Calculated properties

At the r2SCAN level, BaMgPdSn$_2$ in I$\bar{4}$m2 shows a L* value of 75, a CIELAB a* of -4, a yellowness (b*) of 3 and a C* (CIELAB color) of 5.

According to r2SCAN+rVV10, RbYbSb in P4/nmm has a volume of 39.4 Å³ per atom.

At the r2SCAN level, As$_2$HfNi$_7$ in I4/mmm shows an ε$_2$ at 0.5 eV excluding the intraband (Drude) term of 30, an ε$_2$ at 0.75 eV excluding the intraband (Drude) term of 39, an ε$_2$ at 1 eV excluding the intraband (Drude) term of 29, an ε$_2$ at 1.25 eV excluding the intraband (Drude) term of 31, an ε$_2$ at 1.5 eV excluding the intraband (Drude) term of 41 and an ε$_2$ at 2 eV excluding the intraband (Drude) term of 25.

At the r2SCAN+U level, Cl$_6$HgPuTl$_2$ in R3 shows a formation energy of -1.48 eV atom⁻¹.

According to r2SCAN, C$_6$Nb$_5$Ta in C2/m has a L* value of 72, a CIELAB a* of 3, a yellowness (b*) of 13 and a C* (CIELAB color) of 13.

When Cd(OH)2 (Cm) is measured, the volume is 9.85 Å³/atom (diffraction). According to r2SCAN, monoclinic cadmium dihydroxide has a volume of 10.0 Å³ per atom.

According to HSE06, C2H4AgN5O5 in #9 has a theoretical E$_g$^dir of 4.67 eV and a theoretical band gap in the presence of spin-orbit coupling of 4.53 eV.

According to r2SCAN shifted to the HSE06 gap with spin–orbit coupling, BiCsO$_4$Si in P2$_1$/m has a static refractive index n(0) of 1.82, an optical dielectric constant of 3.32, a n at 589 nm of 1.86, an optical anisotropy Δn in the long-wavelength limit of 0.072, a double refraction for 589 nm light of 0.084 and an Abbe number (ν$_d$) of 28.

At the r2SCAN level, CoFe$_2$Mn in I4/mmm shows an average interband contribution to Im(ε) in the 800–2500 nm range of 25.

According to r2SCAN, GaRh$_4$SnZn$_2$ in P4/mmm has an ε$_2$ at 3 eV excluding the intraband (Drude) term of 12 and an ε$_2$ at 5 eV excluding the intraband (Drude) term of 4.1.

At the r2SCAN level, AlGd in Cmcm shows a Gd-5d N(E$_F$) per eV per Gd atom of 0.44, a Gd-4f N(E$_F$) per eV per Gd atom of 0.024 and an Al-3p N(E$_F$) per eV per Al atom of 0.21.

At the r2SCAN level, Ru$_2$TaZr in P4/mmm shows a total magnetic moment per atom of 0.10 μB per atom.

According to r2SCAN, B$_4$Mn$_3$Mo$_3$ in Amm2 has a Drude plasma energy ħΩ_p of 2.28 eV, a root-mean-square Fermi velocity of 2.58 ×10⁵ m/s, a resistivity–mean free path product (ρλ) of 26.3 ×10⁻¹⁶ Ω m², a minimum unscreened plasma frequency of 2.02 eV, a largest principal plasma frequency of 2.43 eV and a product of resistivity and electron mean free path along the most favourable axis of 24.3 ×10⁻¹⁶ Ω m².

According to r2SCAN, Bi$_2$Cu$_2$HfO$_4$Se$_2$ in I4/mmm has a conduction-band effective mass parallel to the ab plane of 0.18 m₀ and an electron m* (∥ c) of 0.50 m₀.

According to r2SCAN+rVV10, Ge$_2$RhSe$_2$Te$_2$ in C2/m has a Rh 4d PDOS per atom integrated over occupied states of 8.3, an occupied Rh 4d band centre relative to E$_F$ of -2.81 eV, a Ge 4s PDOS per atom integrated over occupied states of 1.5, an occupied Ge 4s band centre relative to E$_F$ of -8.35 eV, a Ge 4p PDOS per atom integrated over occupied states of 2.4 and a Te 5s PDOS per atom integrated over occupied states of 1.8.

At the r2SCAN level, MgCu4Zn8 in I4/m shows an average net Bader charge per Mg atom of 1.57 e, an average net Bader charge per Cu atom of -0.48 e and an average net Bader charge per Zn atom of 0.04 e.